First-principles data

- chalcopyrite ZnSnP2 (I-42d), +2.4% biaxial strain in the (100) plane: DFT-HSE06 computed direct gap E$_g$,dir 1.369 eV; vs measured: unstrained ZnSnP2 (chalcopyrite, I-42d): band gap = 1.6 eV